Calculations on Y3ScAu4 (Im-3m) with DFT-PBE yield a bulk modulus B of 89 GPa.
Calculations on monoclinic CoPdGeSi (P21) with DFT-PBE yield a mean distance d_avg of the 13 nearest atoms from the Pd site of 2.795 Å.
Calculations on IrNiSi2 (Pmm2) with DFT (r2SCAN) yield a density of states N(E) averaged over approximately E_F ± 0.2 eV of 0.277 states/eV per atom and a ⟨v_F⟩ of 5.569 10⁵ m/s.
Calculations on tetragonal Ba3HfSn2O9 (P4/mmm) (ε_[110] = +1%, uniaxial) with DFT-PBEsol yield an a of 4.153 Å, a c-axis lattice parameter of 12.33 Å, a ρ of 7.588 g/cm^3, a nearest-neighbor distance averaged over all atoms of 2.234 Å, a minimum first-shell coordination distance d_min of O of 2.051 Å and a first-shell O bond distance (max.) of 2.077 Å.
With WC, we obtain for L12 Fe3Ga (Pm-3m) (ε_[001] = -1.5%, uniaxial) a net spin moment of 1.70 μB per atom.
Experimentally, La11Ni4In9 (Cmmm) has a = 15.017 Å (polycrystal, powder X-ray diffraction, on the paper's own axes). With DFT-PBEsol, we obtain for orthorhombic La11Ni4In9 (Cmmm) an a of 14.87 Å, a b of 22.17 Å, a c-axis lattice parameter of 3.781 Å, a ρ of 7.450 g/cm^3, a nearest-neighbor distance averaged over all atoms of 2.988 Å and a minimum first-shell coordination distance d_min of In of 2.937 Å.
With DFT-PBEsol, we obtain for orthorhombic Hf2SnGeO8 (Cmmm) ((010) plane strained biaxially by -0.75%) a computed electronic band gap of 2.06 eV.
When Ti (P63/mmc) is measured, the volume is 17.66 Å³/atom (diffraction). With DFT-PBE, we obtain for alpha-Ti (P63/mmc) a V/N of 17.4 Å3/atom.
With SevenNet-0 (machine-learned potential), we obtain for Pt3Bi2Se2 (I213) (-1% uniaxial strain along [110]) a V/N of 23.0 Å3/atom.
Calculations on rhombohedral Y2ScGaN4 (R3m) with r2SCAN+rVV10 yield a computed electronic band gap of 0.95 eV.
With DFT-PBE, we obtain for hexagonal MoRu2Ni (P-6m2) an ab-plane ρ × λ of 5.557 10⁻¹⁶ Ω m² and a c-axis resistivity scaling figure of merit (ρ_0λ) of 6.849 10⁻¹⁶ Ω m².
When Pb2CO3Br2 (P4/mbm) at ambient pressure is measured, the volume is 19.67 Å³/atom (diffraction). With PET-MAD-S 1.6 (machine-learned potential), we obtain for tetragonal Pb2CO3Br2 (P4/mbm) (under 2.5 GPa pressure) a V/N of 19.0 Å3/atom.
With DFT (LDA), we obtain for MoFeGa2Ge2 (P-4m2) (remark: doubtful) a spin polarisation near the Fermi level of -13.03 %.
With optB88-vdW, we obtain for orthorhombic TaReMoP3 (Amm2) a V/N of 15.1 Å3/atom.
With DFT-PBEsol, we obtain for trigonal InB5N6 (P3m1) a density of states N(E) averaged over approximately E_F ± 0.4 eV of 0.126 states/eV per atom.
With DFT (r2SCAN), we obtain for monoclinic Si3GeO8 (C2) (remark: doubtful: it includes the strain energy of another functional's geometry) an E_f of -2.62 eV atom⁻¹.
Calculations on a sheet of TlI (+1.5% biaxial strain in its plane) with rev-vdW-DF2 yield an E(ε) − E(0) of 2.306 meV atom⁻¹ and a mean in-plane 2D stress (positive = tensile) of 0.399 N/m.
Calculations on orthorhombic RuNiSnSi (Pmn21) ((100) plane strained biaxially by +1.6%) with DFT (r2SCAN) yield a density of states N(E) averaged over approximately E_F ± 0.2 eV of 0.428 states/eV per atom.
With GW (G0W0@PBEsol), we obtain for trigonal Pb2Bi2Se5 (P-3m1) a computed electronic band gap of 0.58 eV.
With DFT-PBEsol, we obtain for tetragonal RuCo2 (I4/mcm) an E_f of 0.55 eV atom⁻¹.
With SevenNet-l3i5 (machine-learned potential), we obtain for tetragonal Ba3ZrTi2O9 (P4mm) ((001) plane strained biaxially by -1%) a V/N of 13.9 Å3/atom.
With DFT-PBEsol, we obtain for cubic Ag2HgGe (F-43m) (keeping the Ag2HgSn lattice) a nearest-neighbor distance averaged over all atoms of 2.973 Å and a mean distance d_avg of the 8 nearest atoms from the Ge site of 2.973 Å.
Calculations on KLaTiO4 (P4/nmm) (+2% biaxial strain in the (001) plane, other dimensions held) with CHGNet 0.3.0 (machine-learned potential) yield an E(ε) − E(0) of 7.034 meV atom⁻¹ and a mean biaxial stress (tension positive) of 3.568 GPa.
With SevenNet-0 (machine-learned potential), we obtain for LaLuSc2O6 (I-42m) a V/N of 12.8 Å3/atom.
Calculations on rhombohedral HgZnSeTe (R3m) with Stillinger-Weber (force field) yield a V/N of 28.2 Å3/atom.
Calculations on orthorhombic Ta3Mo2C5 (Immm) with MACE-MPA-0 (machine-learned potential) yield an E_f of -0.34 eV atom⁻¹.
With MACE-MPA-0 (machine-learned potential), we obtain for monoclinic BaCaTi2O6 (Pm) a V/N of 12.7 Å3/atom.
Calculations on monoclinic ZrTi5C2N2 (C2) with vdW-DF2 yield a V/N of 13.0 Å3/atom.
With DFT (r2SCAN), we obtain for tetragonal Hf3ZrO8 (P-42m) (under uniaxial strain of -3% in the [001] direction, other dimensions fixed) a computed E_g^dir of 4.808 eV.
Calculations on KBiO2 (P63/mmc) with DFT-PBE yield a ρ of 5.402 g/cm^3, a nearest-neighbor distance averaged over all atoms of 2.449 Å, an a of 3.683 Å, a c-axis lattice parameter of 14.66 Å and a mean distance d_avg of the 2 nearest atoms from the K site of 2.452 Å.
With LDA+SOC, we obtain for Ge2Ga2Se5 (P-3m1) a density of states N(E) averaged over approximately E_F ± 0.2 eV of 0.201 states/eV per atom.
With DFT-PBEsol, we obtain for orthorhombic PbCdSeTe (Amm2) (under 8 GPa pressure) an a of 5.672 Å, a b of 5.896 Å, a c-axis lattice parameter of 5.988 Å, a ρ of 8.726 g/cm^3, a nearest-neighbor distance averaged over all atoms of 2.803 Å and a minimum first-shell coordination distance d_min of Pb of 2.849 Å.